DFT results

As measured, RbBe2BO3F2 (R32) has an optical gap of 7.75 eV (UV absorption edge). HSE06@PBE gives RbBe$_{2}$BO$_{3}$F$_{2}$ (space group R32, No. 155) a calculated E$_{gap}$ of 7.66 eV.
Experimentally, KTa0.5Nb0.5O3 (alloy) at ambient pressure has a band gap of 3.6 eV. HSE06@PBE gives K2TaNbO6 (space group Fm-3m) (at 2.5 GPa) a calculated E$_{gap}$ of 3.73 eV.
HSE06@PBE gives GeSiO$_{4}$ (space group P2/c, No. 13) (+2% (001) biaxial strain) a calculated E$_{gap}$ of 4.40 eV.
GGA-PBE gives Sr$_{2}$BiTaO$_{6}$ (space group Pmm2, No. 25) a calculated E$_{gap}$ of 1.70 eV.
Measurements on LaVO3 (perovskite, Pnma) find an optical gap of 1.0 eV (approximate value). GGA-PBEsol predicts that LaVO$_{3}$ (space group Imma, No. 74) has a calculated E$_{gap}$ of 0.00 eV.
GGA-PBEsol gives HfZr$_{2}$NbO$_{8}$ (space group P-4m2, No. 115) (-2% (110) biaxial strain) a calculated E$_{gap}$ of 0.00 eV.
PBE+D3(BJ) predicts that AlB$_{5}$As$_{6}$ (space group P-62m, No. 189) has a calculated E$_{gap}$ of 0.00 eV.
DFT-LDA predicts that Sn$_{2}$PbSiGe$_{4}$ (space group Pm, No. 6) has a calculated E$_{gap}$ of 0.00 eV.